Crystal; Space group; Theory; V/N [Å3/atom]; observed
wurtzite InN; P63mc; SCAN; 15.5; volume = 15.39 Å³/atom (diffraction)